Q: What does PET-OMAD-S (machine-learned potential) give for Cd6Hg2Se5Te3 (#156)?
A: The C44 is 11.35 GPa, the Poisson's ratio (Hill) is 0.366, the isotropic aggregate V_P is 3.184 km/s, the aggregate shear-wave velocity V_S is 1.463 km/s and the elastic-constant Debye temperature T_D is 157.1 K.

Task: estimate the MACE-MPA-0 (machine-learned potential) result for TaCoCu2Al4 (P4/mmm) (remark: doubtful: it relaxed to a cell whose proportions differ from the given one's by over 8%).
Answer: C44 63.15 GPa, Poisson's ratio (Hill) 0.376, isotropic aggregate V_P 5.366 km/s, aggregate shear-wave velocity V_S 2.394 km/s and elastic-constant Debye temperature T_D 335.2 K

Task: estimate the PET-OMat-S (machine-learned potential) result for ZrAgSi2 (#129).
Answer: C44 73.73 GPa, Poisson's ratio (Hill) 0.263, isotropic aggregate V_P 5.739 km/s, aggregate shear-wave velocity V_S 3.253 km/s and elastic-constant Debye temperature T_D 418.0 K

Q: What does GGA-PBEsol give for W2MoSi2 (P4/mbm)?
A: The C44 is 171.5 GPa, the Poisson's ratio (Hill) is 0.333, the isotropic aggregate V_P is 5.637 km/s, the aggregate shear-wave velocity V_S is 2.824 km/s and the elastic-constant Debye temperature T_D is 389.7 K.

Q: What does PET-OMat-S (machine-learned potential) give for FeCoNi2 (#139)?
A: The C44 is 127.8 GPa and the Poisson's ratio (Hill) is 0.298.

Task: estimate the B3LYP result for AuScO2 (#166) (on the lattice of AgScO2).
Answer: C44 28.27 GPa, Poisson's ratio (Hill) 0.329, isotropic aggregate V_P 5.081 km/s, aggregate shear-wave velocity V_S 2.564 km/s and elastic-constant Debye temperature T_D 353.1 K

Task: estimate the PET-OMat-S (machine-learned potential) result for Mg4Ir4Ga2SiGe (#107).
Answer: C44 32.64 GPa, Poisson's ratio (Hill) 0.305, isotropic aggregate V_P 4.448 km/s, aggregate shear-wave velocity V_S 2.355 km/s and elastic-constant Debye temperature T_D 301.7 K

Task: estimate the PET-OMAD-S (machine-learned potential) result for BaSc4Ga5 (#123).
Answer: C44 54.99 GPa and Poisson's ratio (Hill) 0.318

Q: What does MACE-MPA-0 (machine-learned potential) give for Sr2RhMnN (P4/mmm)?
A: The C44 is 23.11 GPa, the Poisson's ratio (Hill) is 0.324, the isotropic aggregate V_P is 3.915 km/s, the aggregate shear-wave velocity V_S is 1.997 km/s and the elastic-constant Debye temperature T_D is 234.0 K.

Task: estimate the PET-OMat-S (machine-learned potential) result for CeNiAs2 (#129).
Answer: C44 66.15 GPa, Poisson's ratio (Hill) 0.268, isotropic aggregate V_P 4.640 km/s, aggregate shear-wave velocity V_S 2.611 km/s and elastic-constant Debye temperature T_D 324.2 K

Q: What does PET-OMAD-S (machine-learned potential) give for chalcopyrite ZnGeAs2 (#122) (at 0.5 GPa)?
A: The C44 is 47.66 GPa, the Poisson's ratio (Hill) is 0.269, the isotropic aggregate V_P is 4.667 km/s, the aggregate shear-wave velocity V_S is 2.623 km/s and the elastic-constant Debye temperature T_D is 308.9 K.
As measured, ZnGeAs2 (I-42d) at ambient pressure has a transverse speed of sound of 2.73 km/s and a Debye temperature of 263 K (from elastic constants).

Task: estimate the PET-OMAD-S+D3(BJ) (machine-learned potential) result for Mg5Se4Te (I4/m).
Answer: C44 37.53 GPa, Poisson's ratio (Hill) 0.228, isotropic aggregate V_P 5.184 km/s, aggregate shear-wave velocity V_S 3.076 km/s and elastic-constant Debye temperature T_D 371.0 K

Task: estimate the r²SCAN result for rock-salt InAs (#225) (on the lattice of InP).
Answer: C44 24.66 GPa, Poisson's ratio (Hill) 0.335, isotropic aggregate V_P 4.747 km/s, aggregate shear-wave velocity V_S 2.363 km/s and elastic-constant Debye temperature T_D 287.2 K
Measurements on unstrained InAs (F-43m) find a Poisson's ratio of 0.282 (isotropic average of measured elastic constants), a longitudinal speed of sound of 4.28 km/s, a transverse speed of sound of 2.35 km/s and a Debye temperature of 249 K (bulk value).

Q: What does PET-OMat-S (machine-learned potential) give for In2B2Al3Sb7 (R3m)?
A: The C44 is 19.14 GPa, the Poisson's ratio (Hill) is 0.302, the H_V (empirical estimate) is 3.437 GPa, the isotropic aggregate V_P is 4.025 km/s, the aggregate shear-wave velocity V_S is 2.143 km/s and the elastic-constant Debye temperature T_D is 233.8 K.

Q: What does GGA-PBEsol give for ZnHgSe2 (#115)?
A: The C44 is 27.63 GPa, the Poisson's ratio (Hill) is 0.348, the isotropic aggregate V_P is 3.482 km/s, the aggregate shear-wave velocity V_S is 1.681 km/s and the elastic-constant Debye temperature T_D is 190.9 K.

Task: estimate the PET-OMat-S (machine-learned potential) result for PbGe4SiN8 (#82).
Answer: C44 114.0 GPa, Poisson's ratio (Hill) 0.283, isotropic aggregate V_P 6.796 km/s, aggregate shear-wave velocity V_S 3.736 km/s and elastic-constant Debye temperature T_D 537.2 K

Task: estimate the MACE-MPA-0 (machine-learned potential) result for IrAlO4 (#109).
Answer: C44 91.01 GPa, Poisson's ratio (Hill) 0.309, isotropic aggregate V_P 6.142 km/s, aggregate shear-wave velocity V_S 3.228 km/s and elastic-constant Debye temperature T_D 497.3 K

Q: What does PET-OMat-S (machine-learned potential) give for Be2Zn5Se2Te5 (#160)?
A: The C44 is 22.60 GPa, the Poisson's ratio (Hill) is 0.282, the isotropic aggregate V_P is 3.957 km/s, the aggregate shear-wave velocity V_S is 2.181 km/s and the elastic-constant Debye temperature T_D is 244.4 K.

Q: What does PET-OMat-S (machine-learned potential) give for Pt5Ni4Cu (#123)?
A: The C44 is 101.8 GPa, the Poisson's ratio (Hill) is 0.330, the isotropic aggregate V_P is 4.446 km/s, the aggregate shear-wave velocity V_S is 2.240 km/s and the elastic-constant Debye temperature T_D is 314.7 K.

Q: What does SevenNet-l3i5+D3(BJ) (machine-learned potential) give for Ga4Al3SbAs6 (#160)?
A: The C44 is 23.33 GPa, the Poisson's ratio (Hill) is 0.320, the H_V (empirical estimate) is 3.989 GPa, the isotropic aggregate V_P is 4.634 km/s, the aggregate shear-wave velocity V_S is 2.387 km/s and the elastic-constant Debye temperature T_D is 276.6 K.

Task: estimate the MACE-MPA-0 (machine-learned potential) result for Nb5MoCo4 (#123).
Answer: C44 35.73 GPa, Poisson's ratio (Hill) 0.409, isotropic aggregate V_P 5.341 km/s, aggregate shear-wave velocity V_S 2.092 km/s and elastic-constant Debye temperature T_D 286.8 K

Q: What does PET-MAD-S 1.6 (machine-learned potential) give for Mg5BeSSe5 (#146)?
A: The C44 is 18.11 GPa, the Poisson's ratio (Hill) is 0.325, the isotropic aggregate V_P is 4.975 km/s, the aggregate shear-wave velocity V_S is 2.532 km/s and the elastic-constant Debye temperature T_D is 292.6 K.

Task: estimate the MACE-MPA-0 (machine-learned potential) result for La2CrCo3P4 (#115).
Answer: C44 80.87 GPa, Poisson's ratio (Hill) 0.263, isotropic aggregate V_P 5.720 km/s, aggregate shear-wave velocity V_S 3.243 km/s and elastic-constant Debye temperature T_D 430.1 K

Task: estimate the GGA-PBEsol result for PbTi2SnO6 (Fm-3m).
Answer: C44 95.17 GPa, Poisson's ratio (Hill) 0.285, isotropic aggregate V_P 6.655 km/s, aggregate shear-wave velocity V_S 3.650 km/s and elastic-constant Debye temperature T_D 529.6 K